GGA-PBEsol predicts that PbTiScNaO6 (R3, rhombohedral) has an elastic Debye temperature of 472.2 K.

AM05+U gives CuAgF6 (P312, trigonal) (remark: doubtful: the cell isn't fully relaxed) a magnetic moment of 0.0 μB per atom.

LDA predicts that 8H-SiC (ε_[1-100] = +3%, uniaxial) has a volume of 10 Å³ per atom. Experiment gives unstrained SiC (8-layer polytype, P63mc) a volume of 10.34 Å³/atom (diffraction).

LDA predicts that Ge5Si2C (Cmm2, orthorhombic) has a lowest optical phonon at the zone centre (negative if imaginary) of 90.13 cm⁻¹.